Q: What does AMSET without the carriers' screening of phonons (r²SCAN's bands fitted to HSE06's, with spin-orbit coupling) give for In2Te2Se (Cc, #9) (temperature: 600, bands: hse06, carriers: electrons, doping: 19)?
A: The μe (AMSET, 600 K) is 115 cm²/Vs, the AMSET-calculated n-type mobility at 600 K along the axis with the second-highest mobility is 105 cm²/Vs, the Fröhlich scattering fraction for electrons in the impurity-free crystal at 600 K is 96 %, the polar optical phonon scattering rate of electrons in the pure crystal at 600 K is 78.4 per ps, the μn from AMSET at 600 K and 10¹⁹ electrons/cm³ is 85 cm²/Vs and the electrical conductivity σ calculated with AMSET for 10¹⁹ cm⁻³ electron doping at 600 K is 136 S/cm.

Q: What does r²SCAN+rVV10 give for TiAg3Te4 (P-43m, #215)?
A: The calculated bandgap is 0.00 eV.

Task: estimate the DFT (r2SCAN) result for AgHf2 (I4/mmm, #139).
Answer: volume per atom 20.4 Å³/atom

Q: What does DFT (r2SCAN) give for La3Nb8O24 (C2/m)?
A: The mass per unit volume is 5.22 g/cc, the energy relative to competing phases is 12 meV/atom, the atomisation energy per atom is 6.90 eV atom⁻¹ and the N(EF) is 0.08 per eV per atom.

Q: What does DFT (r2SCAN) give for the (001) surface of FeCoSi (Pnma)?
A: The surface energy γ is 1.89 J/m^2.

Q: What does r²SCAN, with independent particles give for Cu6ScSi2 (P4/mmm, #123)?
A: The 193 nm k value of the film is 1.99 and the refractive index n of the film at 193 nm is 1.42.

Task: estimate the r²SCAN, on the structure from r²SCANh, of the electrons alone, at long wavelengths result for two-layer pseudowollastonite (CaSiO3) (C2/c, #15).
Answer: r2SCAN refractive index 1.648 and birefringence Δn (r2SCAN) 0.039
In experiments on it, the refractive index is 1.611 (pseudowollastonite, at 589 nm). In experiments on CaSiO3 (wollastonite, P-1), the size of the birefringence is 0.014 (at 589 nm, gamma minus alpha).

Task: estimate the DFT (r2SCAN) result for MoDyO4Br (P-1, #2) (remark: 4f moments left out).
Answer: net magnetization 0.00 Bohr magnetons per atom

Q: What does DFT (r2SCAN) give for MoTiB2 (Amm2, #38)?
A: The r2SCAN square-wire resistivity ρ (w = 8 nm, T = 300 K, any SOC correction included) is 30.3 μΩ cm, the electron transport relaxation time τtr at 300 K (Drude model, r2SCAN, incl. any SOC correction) is 34.1 fs, the Ziman resistivity ρe-ph at T = 77 K (r²SCAN plus SOC correction, if any) is 0.75 μΩ cm, the plasma frequency (r2SCAN, with any SOC correction) is 3.25 eV, the d ln ρe-ph/dT at T = 300 K (r2SCAN, SOC-corrected where applicable) is 0.472 % per K and the maximum-to-minimum directional resistivity ratio from r2SCAN with any spin-orbit coupling correction is 1.54.

Task: estimate the r²SCAN+D4 result for PtIrTe3 (R-3m).
Answer: bulk modulus 64 GPa

Q: What does DFT (r2SCAN) give for SrPo (Fm-3m)?
A: The volume per atom is 40.3 Å³/atom.
In experiments on it, the volume is 39.23 Å³/atom (diffraction).

Q: What does r²SCAN+U give for Cr4MnMgO8 (F-43m, #216)?
A: The lowest Γ-point optical vibrational wavenumber is 194 cm-1.